DFT results

orthorhombic Cl3 Mg1 Tl1 in Pnma was studied in a hybrid's calculation of manganese's light (HSE06 ΔSCF on r2SCAN+U's structure, scaled to measurement), where its photon energy of Mn(II) emission equals 2.14 eV. Within a hybrid's calculation of manganese's light (HSE06 ΔSCF on r2SCAN+U's structure, scaled to measurement), orthorhombic Ba1 O7 Si2 Zn2 in Cmcm is found to have a photon energy of Mn(II) emission of 1.90 eV. orthorhombic Ba1 Cl4 Zn1 in Pnna was studied in a hybrid's calculation of manganese's light (HSE06 ΔSCF on r2SCAN+U's structure, scaled to measurement), where its photon energy of Mn(II) emission equals 2.23 eV. cubic Ac2 Ge1 O6 Zn1 in Fm-3m was studied in a hybrid's calculation of manganese's light (HSE06 ΔSCF on r2SCAN+U's structure, scaled to measurement), where its photon energy of Mn(II) emission equals 1.75 eV.